When a (001) slab of δ-HfN (11.3 Å thick film) is calculated with WC, the DOS near E$_{F}$ (about ±0.2 eV) is 0.320 states/eV per atom.
When Ti$_{\mathrm{Zr}}$ in ZrV$_{2}$ (space group I4$_{1}$/amd) (1-in-8 doping, with -1.2% equibiaxial strain parallel to (001)) is calculated with DFT-PBEsol, the a is 5.068 Å, the length of lattice vector c is 7.335 Å, the mean distance between the dopant and its 16 nearest neighbours is 2.982 Å and the volume change per atom is -0.998 %.
We ran DFT-PBEsol on a (110) slab of HfCo$_{2}$Si (space group P4/mmm) (7.9 Å thick film) and found that its E$_{vac}$ − E$_{F}$ is 4.01 eV.
When 4H-Ge (space group P63/mmc) is calculated with mBJ, the calculated maximum gap around the Fermi energy is 0.386 eV and the calculated HOMO-LUMO gap is 0.386 eV.
We ran DFT-PBE on a (001) slab of C54-TiSi$_{2}$ (6.3 Å thick film) and found that its calculated bandgap energy is 0.00 eV. Experiment gives bulk TiSi2 (face-centred orthorhombic, Fddd) a band gap of 0 eV (a metal, no gap).
When In$_{2}$Ga$_{3}$AlN$_{6}$ (space group Pm) is calculated with DFT-PBE, the a is 5.736 Å, the b-axis lattice constant is 3.313 Å and the length of lattice vector c is 8.189 Å.
When Va$_{\mathrm{Ge}}^{×}$ (site 3 of 3) in ordered Si$_{0.125}$Ge$_{0.875}$ (space group R3m) (biaxial ε$_{∥}$ = +1.6% on (111), 32 atoms/cell) is calculated with DFT-PBEsol, the average nearest-neighbor outward relaxation at the defect site is -0.202 Å and the maximum atomic displacement in the host lattice is 0.258 Å.
We ran SevenNet-l3i5 (machine-learned potential) on Mn substituting for Ti in TiMoN2 (space group P63/mmc) (1 in 8) and found that its energy of substitution is 2.36 eV.
We ran PET-OMat-S (machine-learned potential) on Tl3AsSe3 (space group R3m) and found that its cell volume per atom is 31.4 Å³/atom. Measurements on it find a volume of 28.50 Å³/atom (diffraction).
When a (11$\bar{2}$0) slab of ordered W$_{0.5}$Mo$_{0.5}$C (space group P$\bar{6}$m2) (7.2 Å thick film) is calculated with PET-MAD-S 1.6 (machine-learned potential), the surface formation energy is 3.74 J m-2.
When the (001) surface of Ni3Al4 (space group C2/m) (9.0 Å film) is calculated with RPBE, the DOS near E$_{F}$ (about ±0.2 eV) is 0.555 states/eV per atom.
When a (001) slab of fcc In (7.2 Å thick film) is calculated with DFT-PBEsol, the E$_{vac}$ − E$_{F}$ is 4.15 eV. In experiments on In (tetragonal, In type, I4/mmm), the work function is 4.08 eV.
We ran DFT-PBEsol on Hf substituting for W (3-fold site) in Ti3W3Al2C4 (space group P-3m1) (16.7% Hf) and found that its DOS near E$_{F}$ (about ±0.4 eV) is 0.388 states/eV per atom.
When ordered PbS$_{0.75}$Se$_{0.25}$ (space group R$\bar{3}$m) is calculated with DFT-HSE06, the calculated maximum gap around the Fermi energy is 0.749 eV and the calculated HOMO-LUMO gap is 0.749 eV.
We ran PET-MAD-S 1.6 (machine-learned potential) on Va$_{\mathrm{In}}^{×}$ in In$_{4}$AsN$_{3}$ (space group P$\bar{4}$3m) (32-atom host supercell, chemical potentials taken from the elemental phases) and found that its E$_{form}$ is 2.34 eV.
We ran WC on a (10$\bar{1}$0) slab of alpha-NiS (14.9 Å thick film) (remark: doubtful: it includes the strain energy of another functional's geometry) and found that its surface formation energy is 0.72 J m-2.
We ran DFT-PBEsol on the (001) surface of rock-salt ZrN (space group Fm-3m) (9.1 Å film) and found that its surface formation energy is 1.67 J m-2.
We ran MEAM (force field) on Ti (space group P6/mmm) and found that its cell volume per atom is 17.7 Å³/atom. In the lab, Ti (P63/mmc) shows a volume of 17.66 Å³/atom (diffraction).
We ran MACE-MPA-0 (machine-learned potential) on Va$_{\mathrm{Li}}^{×}$ in orthorhombic LiMgN (24-atom host supercell, chemical potentials taken from the elemental phases) and found that its E$_{form}$ is 1.33 eV.
When Zn$_{\mathrm{Au}}$ in AuIn$_{2}$Sn$_{2}$ (space group Aea2) (16.7% Zn-doped) is calculated with DFT-PBEsol, the a is 6.387 Å, the b-axis lattice constant is 6.472 Å, the length of lattice vector c is 11.81 Å, the mean distance between the dopant and its 8 nearest neighbours is 2.838 Å and the volume change per atom is -0.023 %.
When Lu2CdSe4 (space group Fd-3m) is calculated with DFT-PBEsol, the a is 11.45 Å. In experiments on Lu2CdSe4 (Fd-3m), a = 11.515 Å (experimental value from ICSD).
We ran DFT-PBE on Li$_{2}$AuP (space group P6$_{3}$/mmc) and found that its elastic stiffness constant C$_{33}$ is 89.10 GPa and its elastic stiffness constant C$_{44}$ is 21.38 GPa.
When Va$_{\mathrm{In}}^{×}$ in InAlO$_{3}$ (space group P6$_{3}$/mmc) (30-atom host supercell, chemical potentials taken from the elemental phases) is calculated with DFT-PBEsol, the E$_{form}$ is 8.78 eV.
We ran DFT-PBEsol on Se substituting for Cl in vacancy-ordered double perovskite rubidium hexachloroplatinate (space group Fm$\bar{3}$m) (Se doping level: 16.7%) and found that its ⟨d$_{NN}$⟩ at the dopant site is 2.414 Å and its volume change per atom is 0.320 %.
We ran PBE+D3(BJ) on a sheet of GaTaTe$_{4}$ (space group P2/m) (3L) and found that its E$_{vac}$ − E$_{F}$ is 4.88 eV.
We ran DFT-PBE on H$_{\mathrm{i}}^{×}$ in hexagonal Sc$_{3}$In (space group P6$_{3}$/mmc) (24-atom simulation cell) and found that its maximum atomic displacement in the host lattice is 0.010 Å.
We ran DFT-PBEsol on a (10$\bar{1}$0) slab of RhCo$_{2}$ (space group P$\bar{3}$m1) (9.0 Å thick film) and found that its magnetization M is 1.37 Bohr magnetons per atom.
When a (001) slab of In$_{2}$MoO$_{6}$ (space group P4$_{2}$/mnm) (4.8 Å thick film) is calculated with DFT-r2SCAN, the conduction band minimum below the vacuum level is 3.82 eV.
When a (110) slab of ordered Cs$_{0.5}$Rb$_{0.5}$Cl (space group P4/mmm) (13.5 Å thick film) is calculated with HSE06@PBE, the calculated E$_{g}$^dir is 5.835 eV.
When PdSeTe (space group Pca2$_{1}$) is calculated with PET-OMAD-S (machine-learned potential), the cell volume per atom is 21.5 Å³/atom.
When HfSiO$_{4}$ (space group F$\bar{4}$3m) is calculated with DFT-PBEsol, the cell volume per atom is 23.1 Å³/atom. When HfSiO4 (I41/amd) is measured, the volume is 10.73 Å³/atom (diffraction).
We ran DFT-PBEsol on Va$_{\mathrm{Al}}^{×}$ (site 1 of 2) in ordered In$_{0.5}$Al$_{0.5}$N (space group P3m1) (32-atom host supercell, chemical potentials taken from the elemental phases) and found that its E$_{form}$ is 8.19 eV.